DFT results

BaAs2 [C2/c] by HSE06 → GH 8.45 GPa, VRH Young's modulus 23.87 GPa, ν_VRH 0.412, aggregate compressional wave velocity VP 3.193 km/s, polycrystalline shear wave velocity 1.233 km/s, ΘD (elastic) 136.1 K
ordered GaAlTe2.5Se0.5 [Cm] by HSE06+D3(BJ) → hole effective mass mh* harmonically averaged over directions 0.377 mₑ, max. Γ phonon freq. (computed cell) 314.1 1/cm, enthalpy of mixing ΔH_mix from the Cmc21 end members GaAlSe3 and GaAlTe3 11.51 meV atom⁻¹
TaNb2Mo3 [P4/mmm] by HSE06 → bulk modulus K 241 GPa
ordered Cd0.5Zn0.5Te [Pmm2], -2% biaxial strain in the (001) plane by HSE06 → computed lowest direct bandgap 1.736 eV, energy relative to the unstrained structure 4.354 meV atom⁻¹, mean in-plane stress σ∥ (positive = tensile) -1.109 GPa
RbNa2As [Fm-3m] by vdW-DF3-opt1 → formation energy -0.39 eV atom⁻¹
2H-tungsten(IV) selenide, +3.6% shear strain between [11-20] and [0001] by LDA → energy relative to the unstrained structure 1.631 meV atom⁻¹, shear stress σs 0.719 GPa
ε-iron monosilicide by PBEsol (remark: without LO-TO splitting) → top zone-centre optical mode 480 1/cm [observed: highest zone-centre phonon = 436 cm⁻¹ (cubic B20, Raman scattering)]
BaSi4O9 [C2], on the lattice of PbSi4O9 by PBEsol → lowest zone-centre optic mode frequency (negative when imaginary) 39.15 1/cm, ε∞ (isotropic average) 3.163, directionally averaged long-wavelength refractive index 1.778